Calculated properties

In3Al2N3As2 (R3m) | PET-OMat-S (machine-learned potential) | elastic constant C44: 25.23 GPa | Poisson's ratio (Hill average): 0.355 | Vickers hardness (empirical estimate): 4.018 GPa | longitudinal speed of sound in a polycrystal: 4.718 km/s | transverse speed of sound in a polycrystal: 2.240 km/s | elastic Debye temperature: 283.7 K
WMoRhAl9 (P312) | HSE06 | calculated band gap: 0.00 eV
rock-salt zirconium carbide, ε_[111] = -1%, uniaxial | HSE06 (remark: without LO-TO splitting) | highest zone-center phonon: 419 cm-1 [lab value: unstrained ZrC (Fm-3m): zone-centre TO phonon 13 THz (zone-centre optical mode, TO and LO not distinguished)]
HfZrRuZn (I4/mmm), on the lattice of HfNbRuZn | PBEsol | density of states within about 0.2 eV of the Fermi level: 0.383 states/eV per atom
TlIrZrMg (F-43m) | LDA | formation energy: -0.34 eV/atom
ordered Sc0.8In0.2N (I4/m) | HSE06 (remark: doubtful: it includes the strain energy of another functional's geometry) | formation energy: -1.63 eV/atom
LaY2Si6 (P6/mmm) | AM05+SOC | calculated band gap: 0.00 eV
AlGa5Sb5As (P3m1) | HSE06 | calculated band gap: 0.53 eV
ZnNiSi (Pmmm), cell parameters taken from NiZnGa | PBEsol | density of states within about 0.2 eV of the Fermi level: 0.464 states/eV per atom | mean Fermi velocity: 6.110 10⁵ m/s | largest spin moment on one atom: 0.000 μB
SnTi2Sr3O9 (P-3m1) | LDA (remark: doubtful: it includes the strain energy of another functional's geometry) | formation energy: -3.21 eV/atom
Ca3GaN3 (P4/mmm) | HSE06 (remark: without LO-TO splitting) | highest zone-center phonon: 849 cm-1
InSc2N3 (Cmcm) | PET-OMat-S (machine-learned potential) | mean lattice thermal conductivity at 300 K: 11.22 W/(m K) | mean lattice thermal conductivity at 300 K with a single isotope of each element: 11.23 W/(m K)
SnZnAg2Te4 (I-4) | PBEsol | lowest optical phonon at the zone centre (negative if imaginary): 30.12 cm⁻¹
hexagonal-diamond Ge (P63/mmc), +3% uniaxial strain along [1-100] | GFN1-xTB (tight binding) | volume: 24.7 Å³/atom [lab value: unstrained Ge (Fd-3m): volume 22.64 Å³/atom (298 K, diffraction)]
Na2TeBr3Cl3 (Cm) | HSE06 | volume: 32.4 Å³/atom
B19 PtV | MACE-MPA-0 (machine-learned potential) | formation energy: -0.54 eV/atom